DFT results

DFT (r2SCAN) predicts that orthorhombic In$_{2}$Pb$_{2}$S$_{5}$ (space group Cmcm, orthorhombic) has a volume of 24.0 Å³/atom.
DFT (r2SCAN) gives cubic Cu$_{4}$MnGd (space group F$\bar{4}$3m, cubic) a shear modulus of 44 GPa and a Young's modulus of 117 GPa.
r²SCAN+rVV10 gives stibiocolumbite (NbSbO$_{4}$) a density of 5.77 g/cm³, an energy above competing phases of -36 meV/atom and a cohesive energy of 5.84 eV/atom. In experiments on NbSbO4 (Pna21), the density is 5.68 g/cm³ (stibiocolumbite, calculated from unit cell, X-ray).
r²SCAN+rVV10 predicts that hexagonal BaLiSb (space group P6$_{3}$/mmc, hexagonal) has an energy of formation of -1.15 eV/atom.
DFT (PBEsol) predicts that trigonal Mo$_{2}$V$_{2}$Sc$_{3}$CaC$_{8}$ (space group P3m1, trigonal) has a volume of 11.0 Å³/atom.
DFT (r2SCAN) gives W (space group Pm-3n) a volume of 16.1 Å³/atom. Measurements on it find a volume of 16.42 Å³/atom (diffraction).
DFT (r2SCAN) predicts that orthorhombic GaSbO$_{4}$ (gallium antimonate) (space group Cmmm, orthorhombic) has a bulk modulus of 207 GPa.
self-consistent phonons (a learned potential corrected by r²SCAN, on DFT's structure as the potential relaxed it when warm) gives Y3AlO (space group Pm-3m) (temperature: 300) a lowest static frequency in the superlattice at 300 K by SCPH in a potential corrected to r2SCAN of 34 cm⁻¹, a static frequency of the softest mode that doubles the cell at 300 K by SCPH in a potential corrected to r2SCAN of 34 cm⁻¹, a static frequency of the lowest optical mode at Γ at 300 K by SCPH in a potential corrected to r2SCAN of 147 cm⁻¹, an anharmonicity σ, with zero-point motion, at 300 K by SCPH in a potential corrected to r2SCAN of 0.17, a volume at 300 K by SCPH in a potential corrected to r2SCAN of 21.27 Å³ per atom and a vibrational free energy at 300 K by SCPH in a potential corrected to r2SCAN of -10.8 meV per atom.
DFT (r2SCAN) gives the (0 0 1) surface of tetragonal Al$_{3}$Re$_{4}$ (space group I4/mmm, tetragonal) a surface energy of 1.78 J/m2.
r²SCAN+D4 predicts that rhombohedral W$_{4}$P$_{3}$Te$_{2}$ (space group R3m, rhombohedral) has a shear modulus of 57 GPa and a Young's modulus of 140 GPa.
a learned potential, harmonic, on a structure that the potential relaxed and DFT didn't predicts that hexagonal WO$_{3}$ (tungsten trioxide) (space group P6$_{3}$/mcm, hexagonal) has a lowest optical phonon at Γ (negative if imaginary) by a learned potential of -190 cm⁻¹, a highest phonon at Γ without the LO shift by a learned potential of 1068 cm⁻¹, a lowest phonon among the waves that double the cell (negative if imaginary) by a learned potential of -133 cm⁻¹, a most imaginary phonon (negative, or 0 if there is none) by a learned potential of -190 cm⁻¹ and a top of the phonon spectrum by a learned potential of 1069 cm⁻¹.
r²SCAN+U predicts that trigonal NbFe$_{3}$Sr$_{3}$Si$_{2}$O$_{14}$ (space group P321, trigonal) has an energy of formation of -2.79 eV/atom.
r²SCAN+rVV10 predicts that the (1 1 2) surface of tetragonal GaLiSiSe$_{4}$ (space group I$\bar{4}$, tetragonal) has a surface energy of 0.69 J/m2.
DFT (r2SCAN) predicts that orthorhombic GaLaN$_{2}$ (space group Cmcm, orthorhombic) has a density of 7.00 g/cm³ and a cohesive energy of 5.16 eV/atom.
r²SCAN+rVV10 predicts that the (0001) surface of Zr2Al4C5 (space group R-3m) has a work function of 4.29 eV.
Boltzmann equation in r²SCAN+rVV10 gives triclinic In$_{6}$Cu$_{3}$TlSiTe$_{13}$ (space group P1, triclinic) a share of the lattice thermal conductivity that is tunnelling between modes at 300 K by the Boltzmann equation in r2SCAN of 14.00 %, a ratio of the best direction's lattice thermal conductivity to the worst's at 300 K by the Boltzmann equation in r2SCAN of 1.15, a lattice thermal conductivity in its worst direction at 300 K by the Boltzmann equation in r2SCAN of 0.67 W/(m K), a mean width of the phonons, as a share of their frequency, at 300 K by the Boltzmann equation in r2SCAN of 2.30 % and a mean lattice thermal conductivity in r2SCAN with dispersion forces at 300 K of 0.71 W/(m K).
DFT (r2SCAN) predicts that tetragonal Be$_{2}$WNb$_{4}$Si (space group I4/mcm, tetragonal) has a shear modulus of 122 GPa and a Young's modulus of 304 GPa.
hybrid DFT (HSE06) gives pyrochlore yttrium pyrogermanate (space group Fd$\bar{3}$m, cubic) a lattice thermal conductivity in its best direction at 300 K by the Boltzmann equation in HSE06 of 6.33 W/(m K).
r²SCAN+rVV10 gives Na2Cu2TiSe4 (space group P42/mcm) a net moment of 0.00 μB/atom.
Boltzmann equation in the hybrid HSE06 predicts that triclinic InCsSi$_{7}$Te$_{12}$ (space group P1, triclinic) (temperature: 300) has a mean lattice thermal conductivity at 300 K by the Boltzmann equation in HSE06 of 0.17 W/(m K), a lattice thermal conductivity in its worst direction at 300 K by the Boltzmann equation in HSE06 of 0.16 W/(m K), a ratio of the best direction's lattice thermal conductivity to the worst's at 300 K by the Boltzmann equation in HSE06 of 1.15, a mean width of the phonons, as a share of their frequency, at 300 K by the Boltzmann equation in HSE06 of 5.09 % and a share of the lattice thermal conductivity that is tunnelling between modes at 300 K by the Boltzmann equation in HSE06 of 48.26 %.
r²SCAN's bands fitted to HSE06's (with spin-orbit coupling) predicts that orthorhombic BaSe$_{2}$ (barium diselenide) (space group C222$_{1}$, orthorhombic) (temperature: 600, bands: hse06, carriers: electrons, doping: 19) has a band gap of the bands used, in HSE06 with spin-orbit coupling of 1.57 eV.
the Boltzmann equation for a metal (r²SCAN, scaled by Ziman's formula, with PBEsol's spin-orbit correction) gives trigonal In$_{5}$Cd$_{3}$Ac$_{4}$ (space group P3m1, trigonal) (spin-orbit: if heavy) a phonon-limited resistivity at 77 K by Ziman's formula in r2SCAN, with any correction for spin-orbit coupling of 16.68 μΩ cm.
strained cells' levels (r²SCAN, without spin-orbit coupling) gives Au3TaTe4 (space group P-43m) (temperature: 600, bands: hse06, carriers: holes, doping: 19) a holes' deformation potential of 1.6 eV.
Boltzmann equation in r²SCAN predicts that CdZn2O3 (space group Cc) has a share of the lattice thermal conductivity that is tunnelling between modes at 300 K by the Boltzmann equation in r2SCAN of 2.11 %, a ratio of the best direction's lattice thermal conductivity to the worst's at 300 K by the Boltzmann equation in r2SCAN of 1.19, a lattice thermal conductivity in its worst direction at 300 K by the Boltzmann equation in r2SCAN of 9.23 W/(m K), a mean width of the phonons, as a share of their frequency, at 300 K by the Boltzmann equation in r2SCAN of 1.04 % and a mean lattice thermal conductivity at 300 K by the Boltzmann equation in r2SCAN of 10.18 W/(m K).
anisotropic Eliashberg theory in r²SCAN gives hexagonal Al$_{6}$CoSi$_{2}$ (space group P$\bar{6}$2m, hexagonal) a superconducting temperature by anisotropic Eliashberg theory in r2SCAN, with any correction for spin-orbit coupling of 0.0 K.
r²SCANh predicts that LiAlTiO4 (space group Pnma) has a calculated least direct gap of 4.23 eV, a density of 3.79 g/cm³ and an energy above competing phases of 17 meV/atom.
DFT (r2SCAN) gives TaMnRu2 (space group Fm-3m) an energy of formation of -0.40 eV/atom.
hybrid DFT (HSE06) gives rhombohedral ZnCuTmS$_{3}$ (space group R3m, rhombohedral) (remark: 4f levels left out) a calculated band gap of 2.22 eV.
r²SCAN+rVV10 predicts that BaCa3Se4 (space group R-3m) has a net moment of 0.00 μB/atom.
DFT (r2SCAN) predicts that monoclinic IrRuLa$_{2}$B$_{2}$ (space group P2$_{1}$, monoclinic) has a resistivity at 300 K of a square wire 8 nm wide in r2SCAN of 121.4 μΩ cm.
the Bethe-Salpeter equation for an X-ray absorption spectrum (on r²SCAN's bands) gives rhombohedral (SF$_{3}$)(BF$_{4}$) (trifluorosulfonium tetrafluoroborate) (space group R3m, rhombohedral) a cross-section at the first peak of the S K edge by the Bethe-Salpeter equation of 1.47 Mb.
hybrid DFT (HSE06) gives ZrGeO4 (space group I41/a) a net moment of 0.00 μB/atom.